Computed values

We ran DFT-PBEsol on SnSi5C6 (P3m1, trigonal) (at 3 GPa) and found that its lowest optical phonon frequency at Γ (imaginary shown as negative) is 89.28 cm^-1. Experimentally, SrTiO3 (Pm-3m) has a band gap of 3.2 eV (powder, photoelectrochemical photocurrent spectrum). When strontium titanium trioxide (SrTiO3) (P4/mbm, tetragonal) is calculated with DFT-PBE, the computed band gap is 1.8 eV. Experimentally, AgInSe2 (I-42d) has a formation enthalpy of -241.8 kJ/mol, or -0.6265 eV/atom. We ran DFT-PBEsol on AgInSe2 (P3m1) and found that its E_f is -0.3 eV per atom. In the lab, unstrained GaP0.5As0.5 (alloy, F-43m) shows a band gap of 2.05 eV. We ran PBE0@PBE on CuPt-ordered GaP0.5As0.5 (+1% [11-20] uniaxial strain) and found that its computed band gap is 2.0 eV. We ran DFT-PBEsol on Li3Cu4NbO8 (C2/m) (-1.2% uniaxial strain along [001]) and found that its net magnetic moment μ is 0.1 μ_B/atom. We ran PBE0@PBE on PdPtRb4F12 (R-3m, rhombohedral) (in the unit cell of Cs4PtPdF12) and found that its computed direct band gap is 4.547 eV. Experimentally, LaPt2 (Fd-3m) has a = 7.776 Å (C15). When C15 LaPt2 (Fd-3m, cubic) is calculated with DFT-r2SCAN, the density ρ is 14.69 g/cm^3, the mean nearest-neighbour distance is 2.924 angstrom, the lattice parameter a is 7.821 angstrom and the average nearest-neighbor distance at the 6-coordinate Pt site is 2.765 angstrom. When CuPt (P4/mmm, tetragonal) (at 9 GPa) is calculated with WC, the near-Fermi-level density of states (DOS, window half-width ≈ 0.2 eV) is 0.888 states/eV per atom and the mean Fermi speed is 4.015 10⁵ m/s. We ran DFT (LDA) on SnMgLi2Y2 (P3m1, trigonal) (in the unit cell of Y2Ag2MgSn) and found that its near-Fermi-level density of states (DOS, window half-width ≈ 0.2 eV) is 0.885 states/eV per atom. We ran DFT (LDA) on In2NSb (P3m1) (on the lattice of In2NAs) (remark: doubtful) and found that its mean Fermi speed is 4.219 10⁵ m/s. When a sheet of As2Te3 is calculated with DFT-PBEsol, the lowest optical phonon frequency at Γ (imaginary shown as negative) is 37.07 cm^-1. When zirconium monogermanide (ZrGe) (Fm-3m, cubic) is calculated with DFT-r2SCAN, the near-Fermi-level density of states (DOS, window half-width ≈ 0.2 eV) is 0.221 states/eV per atom and the mean Fermi speed is 5.061 10⁵ m/s. We ran DFT-PBE on In3PAsSb (Imm2, orthorhombic) (under biaxial strain of +1.5% in the (001) plane) and found that its V/N is 31 Å3/atom. When LaAl4 (I4/mmm) is calculated with DFT-PBEsol, the V/N is 21 Å3/atom. When Sn5Ge4Pb (R3m, rhombohedral) is calculated with SevenNet-l3i5 (machine-learned potential), the V/N is 31 Å3/atom. We ran DFT-PBEsol on Rh9Mo (P-6m2, hexagonal) and found that its E_f is 0.0 eV per atom. We ran DFT-PBEsol on Zn3MgS3Se (R3m, rhombohedral) (+0.5% [1-100] uniaxial strain) and found that its electron band mass is 0.16 mₑ. We ran CHGNet 0.3.0 (machine-learned potential) on Ni3Co3FeMn (P4mm, tetragonal) (+4.5% [001] uniaxial strain) and found that its E_strained − E_unstrained is 3.326 meV atom⁻¹ and its uniaxial stress σ (positive in tension) is 2.042 GPa. When Ga7InTe3Se5 (P3m1, trigonal) ([11-20]–[0001] shear strain: +3.38%) is calculated with PBE+D3(BJ) (remark: doubtful: the gap is so narrow that the bands may be inverted), the hole effective mass (harmonic mean over directions) is 0.105 mₑ. When GeSn2N4 (P2_1/m, monoclinic) is calculated with DFT-PBE, the V/N is 16 Å3/atom. When CoMnB2 (Pmn2_1, orthorhombic) (+1.6% [100] uniaxial strain) is calculated with DFT-PBE, the V/N is 8 Å3/atom. We ran MACE-MPA-0 (machine-learned potential) on ordered Mg0.5Zn0.5O (P3m1, trigonal) (+0.8% [0001] uniaxial strain) and found that its V/N is 12 Å3/atom. When Ge2Sn (P-3m1, trigonal) is calculated with DFT-r2SCAN (remark: without LO-TO splitting), the highest phonon wavenumber at q = 0 (without LO–TO splitting) is 261 cm^-1. When WCo2Al (Fm-3m) (spins alternating (001) planes) is calculated with DFT-PBEsol, the net magnetic moment μ is 0.0 μ_B/atom.